With DFT (LDA), we obtain for A7 Sb (+1% (11-20) biaxial strain) (remark: without LO-TO splitting) a highest optical phonon frequency at Γ of 150 cm⁻¹. In the lab, Sb (R-3m) shows a highest zone-centre phonon of 150 cm⁻¹ (at room temperature, by Raman spectroscopy, on crystalline antimony of 99.999% purity).

Calculations on VFe5 [P2/m] with PBEsol+DMFT yield a maximum long-time d-shell magnetic moment in the paramagnetic phase of 1.893 Bohr magnetons and a largest instantaneous d-shell magnetic moment of 2.380 Bohr magnetons.

Calculations on LiHfRhPb [F-43m] with TM yield a V/N of 17 A^3/atom.

With DFT-PBEsol, we obtain for Zr$_{2}$PdPt$_{3}$Al$_{2}$ [P3m1] a theoretical band-gap energy of 0.0 eV.

Calculations on D022 TiAl$_{3}$ [I4/mmm] with DFT-r2SCAN yield an elastic tensor component C$_{13}$ of 50.13 GPa, an elastic tensor component C$_{33}$ of 236.2 GPa, an elastic tensor component C$_{44}$ of 104.5 GPa, an isotropic Poisson ratio (VRH) of 0.172, an isotropic aggregate V$_{P}$ of 8.464 km s⁻¹ and a polycrystalline shear wave velocity of 5.325 km s⁻¹. In experiments on it, the C13 is 45.5 GPa (tetragonal, single crystal), the C33 is 217.5 GPa (tetragonal, single crystal), the C44 is 92 GPa (tetragonal, single crystal) and the Poisson's ratio is 0.196 (ultrasonic pulse echo).

With HSE12s, we obtain for SrZn$_{2}$O$_{3}$ [Cmmm] a V/N of 14 A^3/atom.

Calculations on HfZrZn2Cu2Al2 [P-4m2] with HSE12s yield a density of states within about 0.2 eV of the Fermi energy of 0.246 states/eV per atom.

Calculations on MnGaSi [I4/mmm] (-1% biaxial strain in the (001) plane) with DFT-HSE06 yield a V/N of 13 A^3/atom.

With Tersoff (force field), we obtain for diamond-cubic Ge (under an applied pressure of 2 GPa) a V/N of 22 A^3/atom. As measured, Ge (Fd-3m) at ambient pressure has a volume of 22.63 Å³/atom (298 K, diffraction).

Calculations on YCoSi [P4/nmm] with PET-OMat-S (machine-learned potential) yield an isotropic shear modulus μ (Hill approximation) of 55.86 GPa, a Hill-averaged Young's modulus of 138.8 GPa, an elastic tensor component C$_{11}$ of 182.7 GPa, an elastic tensor component C$_{12}$ of 49.64 GPa, an elastic tensor component C$_{13}$ of 67.21 GPa and an elastic tensor component C$_{33}$ of 100.1 GPa.

Calculations on AlBP$_{2}$ [P-4m2] (under an applied pressure of 4 GPa) with DFT-r2SCAN yield a ΔV/V of -3.157 %.

With DFT-PBEsol, we obtain for CdCN2 [R-3m] (+1.6% biaxial strain in the (11-20) plane, other dimensions held) an E$_{strain}$ of 5.305 meV atom⁻¹ and an average of the two in-plane principal stresses (tension taken as positive) of 4.064 GPa.

Calculations on CSi$_{4}$ [C2/m] with DFT-r2SCAN yield a ρ of 2.634 g/cm3, a ⟨d$_{NN}$⟩ of 2.012 Å, a cell length a of 11.86 Å, a lattice parameter b of 3.494 Å, a cell length c of 8.737 Å and a β angle of the conventional unit cell of 120.0 degrees.

With WC, we obtain for LiAu$_{2}$Si [Fm-3m] a V/N of 15 A^3/atom.

Calculations on BaAu2Ni [R-3m] with DFT-PBEsol yield an elastic-constant Debye temperature T$_{D}$ of 185.8 K.

Calculations on TiCoAg [I4mm] with BLYP (remark: doubtful: it includes the strain energy of another functional's geometry) yield a formation enthalpy of 0.0 eV/atom.

With DFT-PBEsol, we obtain for 10H-SiC [P3m1] (+1% strain applied along the [0001] axis) (remark: without LO-TO splitting) a highest optical phonon frequency at Γ of 927 cm⁻¹. When unstrained SiC (3C (zinc blende), F-43m) is measured, the highest zone-centre phonon is 797.5 cm⁻¹ (292 K, FTIR reflectance).

With DFT-PBEsol, we obtain for BaSr$_{2}$Mg [P4/mmm] a formation enthalpy of 0.0 eV/atom.

Calculations on Hf$_{2}$LiGa [Fm-3m] with DFT-HSE06 yield a theoretical band-gap energy of 0.0 eV.

Calculations on stannite CuZn$_{2}$InS$_{4}$ (+0.8% strain applied along the [110] axis) with DFT-HSE06 yield a V/N of 21 A^3/atom.

With DFT-PBEsol, we obtain for BaCaAgAu2 [I-4m2] a formation enthalpy of -0.6 eV/atom.

Calculations on half-Heusler TiCoSb [F-43m] (+1.6% (001) biaxial strain) with DFT (LDA) yield a V/N of 16 A^3/atom.

Calculations on RbCsMgBrCl$_{3}$ [I4mm] (+2% (001) biaxial strain) with DFT-r2SCAN yield a V/N of 32 A^3/atom.

With MS1, we obtain for NaDyS$_{2}$ [R-3m] (+1% (11-20) biaxial strain) a net spin moment of 1.2 μB/atom.